monoclinic Cu2 Se3 Si1 (Cc), -2.4% (010) biaxial strain, out-of-plane dimension fixed
functional: r2SCAN+D3(BJ)
computed energy band gap: 0.95 eV

rhombohedral Cd2 Ga2 O5 (R3m), at the lattice parameters of Cd2In2O5
functional: DFT (LDA)
computed energy band gap: 0.00 eV

Cd2WNbN4 (P-6m2)
functional: DFT (LDA)
computed energy band gap: 0.00 eV

K2AlGaS4 (C2)
functional: TASK
computed energy band gap: 4.84 eV

tetragonal C1 O2 (P4_2/mnm), 6 GPa
functional: optB88-vdW
computed energy band gap: 6.38 eV

trigonal Sn1 Te6 Zn5 (P3m1)
functional: DFT (r2SCAN)
computed energy band gap: 0.51 eV

Sn2GeSe3 (C2/c)
functional: vdW-DF-cx
computed energy band gap: 0.00 eV

cubic Al1 Cu1 F4 (P-43m), 2 GPa
functional: GW (G₀W₀@LDA)
computed energy band gap: 4.11 eV

WSe3O12 (C2), +1% uniaxial strain along [001]
functional: hybrid DFT (HSE06)
computed energy band gap: 1.59 eV

triclinic C14H14N4O6 (P-1), 1.5 GPa
functional: DFT (LDA)
computed energy band gap: 1.85 eV

monoclinic Ni1 P3 Si2 (Cm), Cm ordered phase
functional: DFT-PBEsol
computed energy band gap: 0.00 eV

CaTe (R-3m)
functional: mTASK
computed energy band gap: 4.19 eV
experimental value: CaTe (Fm-3m): optical gap = 4.1 eV

cubic Al2 Cu1 O4 (Fd-3m)
functional: PBEsol+DMFT
computed energy band gap: 4.68 eV

Ba2Au2Zn (C2/m), +0.8% biaxial strain in the (001) plane
functional: hybrid DFT (HSE06)
computed energy band gap: 0.00 eV

monoclinic Cu3 Pt1 Zn1 (C2/c)
functional: DFT-PBEsol
computed energy band gap: 0.00 eV

rhombohedral C5 Mo1 Si3 W1 (R3m), ε_biax = -4.5% in the (0001) plane
functional: hybrid DFT (HSE06)
computed energy band gap: 0.00 eV

tetragonal Ga5 Lu1 Ni1 (P4/mmm)
functional: PBEsol+SOC
computed energy band gap: 0.00 eV

tetragonal Al1 Cu6 Ge1 (P4/mmm), at the lattice parameters of Cu6InGe
functional: DFT (r2SCAN)
computed energy band gap: 0.00 eV

triclinic C4H8N3O4As (P1), at the lattice parameters of C4H8N3O4P
functional: r2SCAN+D3(BJ)
computed energy band gap: 3.73 eV

rhombohedral Cu4 Fe3 (R3), +4.5% (10-10) biaxial strain, out-of-plane dimension fixed
functional: HSE12
computed energy band gap: 0.00 eV

Sn3Zr2SSe9 (P3m1), +3% uniaxial strain along [11-20], other dimensions held
functional: rev-vdW-DF2
computed energy band gap: 0.20 eV

tetragonal SrZrO3 (I4/mcm), at 12 GPa
functional: DFT (r2SCAN)
computed energy band gap: 4.41 eV

rhombohedral Ca1 F6 Tc1 (R-3), -3% (0001) biaxial strain, out-of-plane dimension fixed
functional: DFT (r2SCAN)
computed energy band gap: 0.00 eV

cubic As1 Ba2 Bi1 O6 (Fm-3m)
functional: DFT (LDA)
computed energy band gap: 1.50 eV

monoclinic In3 Sc1 Se4 Te2 (Cm)
functional: B3LYP
computed energy band gap: 0.83 eV

monoclinic Au1 Cu1 K2 Te2 (C2/m)
functional: B3LYP
computed energy band gap: 2.59 eV

triclinic C6 F8 O4 (P-1), 3 GPa
functional: r2SCAN+D4
computed energy band gap: 3.27 eV

rhombohedral Co1 Pt1 Si2 W2 (R-3m)
functional: HSE03
computed energy band gap: 0.00 eV

monoclinic As4 Cd1 Ga4 Se1 (Cm)
functional: hybrid DFT (HSE06)
computed energy band gap: 1.13 eV

monoclinic Hf1 Se2 Te2 Zr1 (P2/m), +1.5% uniaxial deformation along [100]
functional: hybrid DFT (HSE06)
computed energy band gap: 0.00 eV

tetragonal C5H12Se4 (I-4)
functional: r2SCAN+rVV10
computed energy band gap: 3.81 eV

rhombohedral Se2 Sn1 (R-3m)
functional: HSE06+D3(BJ)
computed energy band gap: 0.98 eV
experimental value: Se2 Sn1 (1T layered hexagonal (trigonal), P-3m1): band gap = 1.0 eV (optical absorption)